{"formula": "LaScTa₂S₈", "sg": "Cm", "xc": "DFT-PBEsol", "atomic volume [Å³/atom]": 22.7}
{"formula": "β-Ca", "xc": "PBE+D3", "N(E) within ~0.2 eV of E_F [states/eV per atom]": 1.540, "average Fermi velocity [10⁵ m/s]": 3.698, "elastic modulus C11 [GPa]": 16.80, "elastic modulus C12 [GPa]": 17.14, "elastic modulus C44 [GPa]": 10.78}
{"formula": "CoPtSi₂Ge₂", "sg": "R3̄m", "xc": "DFT-PBEsol", "E_f [eV per atom]": -0.40}
{"formula": "ordered Sn₀.₅Ge₀.₅C", "sg": "Cm", "case": "ε_biax = -0.5% in the (001) plane", "xc": "DFT-PBEsol", "remark": "doubtful", "average electron effective mass [m_0]": 0.34}
{"formula": "WP2", "sg": "C2/m", "case": "+1% uniaxial strain along [001]", "measured": "WP2 (alpha, monoclinic OsGe2-type, C2/m): a = 8.49, b = 3.162, c = 7.456 Å (single crystal, single-crystal X-ray diffraction, on the paper's own axes); unstrained WP2 (α, C2/m): density 9.3 g/cm³", "xc": "DFT-PBEsol", "length of lattice vector a [angstrom]": 8.462, "b-axis lattice constant [angstrom]": 3.143, "c lattice constant [angstrom]": 7.526, "mass density [g cm⁻³]": 9.370, "average nearest-neighbor distance [angstrom]": 2.384, "shortest P–neighbor distance in the first coordination shell [angstrom]": 2.191}
{"formula": "K₂Na₂OI₂", "sg": "I4/mmm", "xc": "SevenNet-l3i5 (machine-learned potential)", "lowest q = 0 optical phonon frequency ν_opt (minus sign if imaginary) [cm^-1]": 11.92}
{"formula": "CaSnTi₂O₆", "sg": "P4/mmm", "xc": "DFT-PBE", "atomic volume [Å³/atom]": 12.0}
{"formula": "FeMn", "sg": "Pm3̄m", "xc": "rev-vdW-DF2", "calculated bandgap [eV]": 0.00}
{"formula": "MnNi", "sg": "R3̄m", "xc": "DFT (LDA)", "remark": "not the ground state; doubtful", "N(E) within ~0.2 eV of E_F [states/eV per atom]": 1.647, "average Fermi velocity [10⁵ m/s]": 2.805}
{"formula": "ordered ZnS₀.₅Se₀.₅", "sg": "R3m", "xc": "DFT-PBEsol", "hole conductivity effective mass (directional harmonic mean) [m_0]": 0.277}
{"formula": "ordered Si₀.₅Ge₀.₅", "sg": "Pmma", "measured": "Si0.5Ge0.5 (diamond-type random alloy, Fd-3m): highest zone-centre phonon 490 cm⁻¹ (film, 300 K, Raman scattering)", "xc": "MACE-MPA-0 (machine-learned potential)", "remark": "without LO-TO splitting", "ω_max(Γ) [cm^-1]": 413}
{"formula": "ZrS₂", "sg": "Pca2₁", "measured": "ZrS2 (1T, P-3m1): band gap 1.68 eV", "xc": "RPBE", "calculated bandgap [eV]": 0.94}
{"formula": "SrNi₂P₃", "sg": "P2₁/c", "xc": "DFT-PBE", "maximum site-projected spin moment [μB]": 0.000}
{"formula": "Al₂PN", "sg": "P4̄m2", "xc": "DFT-PBEsol", "DOS at E_F [states/eV per atom]": 0.110}
{"formula": "HfSi", "sg": "Cmcm", "measured": "HfSi (Pnma): volume 16.97 Å³/atom (diffraction)", "xc": "WC", "atomic volume [Å³/atom]": 19.6}
{"formula": "Ba₂HgB₂O₆", "sg": "R3̄m", "xc": "MACE-MPA-0 (machine-learned potential)", "atomic volume [Å³/atom]": 14.7}
{"formula": "TaNbGe", "sg": "P3m1", "xc": "DFT (LDA)", "calculated bandgap [eV]": 0.00}
{"formula": "Sn₂GeSe₃", "sg": "P3̄m1", "case": "ε_biax = -1.5% in the (0001) plane", "xc": "rev-vdW-DF2", "atomic volume [Å³/atom]": 26.2}
{"formula": "ordered W₀.₅Mo₀.₅O₃", "case": "2D sheet, biaxial strain ε_∥ = +1.6%", "xc": "DFT-PBEsol", "remark": "doubtful", "VBM depth below vacuum [eV]": 8.29}
{"formula": "WTe₂", "case": "2D sheet, +2% in-plane uniaxial strain perpendicular to the shortest lattice vector", "xc": "DFT-PBE", "in-plane transverse strain [%]": -0.724}
{"formula": "BaGe₆N₈", "sg": "Imm2", "xc": "HSE06@PBE", "calculated min. direct gap [eV]": 4.588}
{"formula": "CdCl₂", "sg": "R3̄m", "case": "+2% [112̄0] uniaxial strain", "measured": "unstrained CdCl2 (C19, R-3m): density 4.047 g/cm³; unstrained CdCl2 (hexagonal, R-3m): a = 3.854, c = 17.46 Å", "xc": "PBE+D3(BJ)", "c lattice constant [angstrom]": 17.35, "mass density [g cm⁻³]": 4.032, "average nearest-neighbor distance [angstrom]": 2.639, "shortest Cl–neighbor distance in the first coordination shell [angstrom]": 2.639, "distance from chlorine to the furthest atom in its first coordination sphere [angstrom]": 2.671, "strain averaged over the two transverse directions [%]": -0.671}
{"formula": "Na₂Mg₂CO", "sg": "R3m", "xc": "DFT-PBEsol", "mass density [g cm⁻³]": 2.208, "average nearest-neighbor distance [angstrom]": 2.330, "length of lattice vector a [angstrom]": 3.804, "c lattice constant [angstrom]": 22.07, "average first-shell bond length around the Na site [angstrom]": 2.574}
{"formula": "ordered Cd₀.₅Hg₀.₅O", "sg": "P3m1", "xc": "DFT-PBEsol", "E_f [eV per atom]": -0.61}
{"formula": "ordered Ge₀.₁₂₅Si₀.₈₇₅", "sg": "Cm", "case": "2 GPa", "xc": "DFT-PBEsol", "atomic volume [Å³/atom]": 19.9}
{"formula": "dolomite CaMgC2O6", "sg": "R-3", "case": "-2.4% biaxial strain in the (0001) plane", "measured": "unstrained CaMgC2O6 (dolomite, R-3): static permittivity 6.8 (mean value for natural mineral)", "xc": "DFT-PBEsol", "total (electronic + ionic) dielectric constant": 7.8}
{"formula": "chalcopyrite CdSiAs₂", "sg": "I4̄2d", "measured": "electronic permittivity 11.6 (in the basal plane)", "xc": "DFT-PBEsol", "remark": "doubtful: the k-mesh, or the interpolation on it, may be too coarse", "mean clamped-ion dielectric constant": 14.18}
{"formula": "ordered In₀.₅Al₀.₅N", "sg": "P3m1", "case": "uniaxial ε_[0001] = +3%, ε_⊥ = 0", "xc": "MACE-MPA-0 (machine-learned potential)", "strain energy [meV atom⁻¹]": 10.39, "axial stress under uniaxial loading (tensile positive) [GPa]": 8.402}
{"formula": "LuY2Ni3Sb3", "sg": "P3m1", "case": "+2% uniaxial strain along [11-20]", "xc": "PET-MAD-S 1.6+D3(BJ) (machine-learned potential)", "strain energy [meV atom⁻¹]": 3.450, "axial stress under uniaxial loading (tensile positive) [GPa]": 2.753}
{"formula": "Zr6C5N", "sg": "P-3m1", "xc": "PW91", "remark": "doubtful: it includes the strain energy of another functional's geometry", "E_f [eV per atom]": -1.12}
{"formula": "Cr3C2N", "sg": "P-62m", "case": "+0.8% biaxial strain in the (0001) plane", "xc": "LDA (VWN)", "remark": "doubtful", "N(E) within ~0.2 eV of E_F [states/eV per atom]": 0.401}
{"formula": "B2 YZn", "sg": "Pm-3m", "xc": "WC", "N(E) within ~0.2 eV of E_F [states/eV per atom]": 1.145, "average Fermi velocity [10⁵ m/s]": 2.898}